Formula & Symmetry & Case & lab value & Method & Remark & Result \\
\hline
AgNaO & F$\bar{4}$3m, #216 & +2% biaxial strain in the (001) plane, other dimensions held & - & PET-MAD-S 1.6 (machine-learned potential) & - & lowest optical-branch frequency at the BZ center (negative for an imaginary mode) 91.13 1/cm \\
calcite-type iron(II) carbonate & - & +1% biaxial strain in the (11-20) plane & unstrained FeCO3 (R-3c): volume 9.76 Å³/atom (diffraction) & SevenNet-0 (machine-learned potential) & - & volume per atom 10.3 Å³/atom \\
Cd2Hg3SeTe4 & Imm2 & - & - & Stillinger-Weber (force field) & - & volume per atom 32.6 Å³/atom \\
MoWS$_2$Se$_2$ & P3m1, #156 & +0.5% biaxial strain in the (0001) plane & - & GLLB-SC & - & hole conductivity effective mass (directional harmonic mean) 0.751 m₀ \\
Ga$_5$Co$_2$Ru$_3$ & R$\bar{3}$m, #166 & +3% biaxial strain in the (0001) plane & - & PBE & - & volume per atom 13.7 Å³/atom \\
GaInPSb & Pmm2, #25 & -2.4% biaxial strain in the (001) plane & - & LDA & - & volume per atom 25.7 Å³/atom \\
BiSbS$_3$ & - & 2D form & - & PBEsol & doubtful & electron affinity χ 5.33 eV \\
Mn2Sb2O5 & P-3m1 & at 1.5 GPa & - & rev-vdW-DF2 & - & maximum spin magnetic moment on a single atom 4.388 μB \\
BiFeCaSrO$_6$ & F$\bar{4}$3m, #216 & - & - & PBE & doubtful: it includes the strain energy of another functional's geometry & E$_{form}$ -1.77 eV per atom \\
CoFeAs$_2$O$_8$ & C2, #5 & - & - & PBE+U & - & E$_{form}$ -1.55 eV per atom \\
GaIn$_3$Se$_3$S & P3m1, #156 & -0.8% biaxial strain in the (0001) plane & - & PET-OMAD-S+D3(BJ) (machine-learned potential) & - & volume per atom 25.1 Å³/atom \\
Ge2Al2O5 & P-3m1 & - & - & r2SCAN & doubtful: it includes the strain energy of another functional's geometry & E$_{form}$ -1.80 eV per atom \\
W4VN5 & I4/m & at 3 GPa & - & r2SCAN & - & theoretical band-gap energy 0.00 eV \\
PtZrGe & F$\bar{4}$3m, #216 & - & - & LDA & - & hole conductivity effective mass (directional harmonic mean) 0.404 m₀; polycrystalline shear modulus in the Voigt-Reuss-Hill approximation 67.46 GPa; modulus of elasticity (Hill average) 178.4 GPa; elastic stiffness coefficient c$_{11}$ 234.7 GPa; elastic stiffness coefficient c$_{12}$ 134.0 GPa \\
HfAl$_2$Ba$_3$O$_8$ & Cm, #8 & - & - & HSE06 & - & theoretical band-gap energy 4.30 eV \\
ZrSSe & - & 2D form & - & PET-MAD-S 1.6 (machine-learned potential) & - & E$_{form}$ -1.68 eV per atom \\
AgLiGeS$_3$ & P2$_1$, #4 & - & - & PBE & - & E$_{form}$ -0.58 eV per atom \\
CsPbSnBr5 & Fmmm & - & - & LDA & - & conduction-band effective mass 0.42 m₀ \\
Ni$_2$PdCo & C2/m, #12 & +2% uniaxial strain along [100] & - & PBEsol & - & DOS near E$_F$ (about ±0.2 eV) 1.188 states/eV per atom; mean magnitude of the group velocity on the Fermi surface 2.683 10⁵ m/s; DOS spin polarization near E$_F$ -74.34 %; maximum spin magnetic moment on a single atom 1.832 μB; E(ε) − E(0) 4.127 meV atom⁻¹; uniaxial stress (tension positive) 5.710 GPa \\
CoPd & P$\bar{3}$m1, #164 & - & Co0.5Pd0.5 (alloy, Fm-3m): ordered moment 1.97 μB (for Co, magnetic diffuse neutron scattering) & PBE & not the ground state & DOS near E$_F$ (about ±0.4 eV) 1.044 states/eV per atom; maximum spin magnetic moment on a single atom 1.909 μB \\
MoMnCdAl9 & P-6m2 & - & - & MACE-MPA-0 (machine-learned potential) & doubtful: it relaxed to a cell whose proportions differ from the given one's by over 8% & volume per atom 17.0 Å³/atom \\
Al$_2$Te$_3$ (dialuminum tritelluride) & R3, #146 & +3% shear strain between [1-100] and [0001] & - & PBE & doubtful & hole conductivity effective mass (directional harmonic mean) 0.479 m₀ \\
ordered Al$_{0.5}$In$_{1.5}$O$_3$ & R3, #146 & - & - & PBE & doubtful & hole conductivity effective mass (directional harmonic mean) 2.555 m₀ \\
BaSiN$_2$ & P3m1, #156 & - & - & MACE-MPA-0+D3(BJ) (machine-learned potential) & - & elastic stiffness coefficient c$_{11}$ 76.75 GPa; elastic stiffness coefficient c$_{12}$ 72.93 GPa; elastic stiffness coefficient c$_{13}$ 28.94 GPa; elastic stiffness coefficient c$_{33}$ 207.8 GPa; elastic stiffness coefficient c$_{44}$ -19.14 GPa \\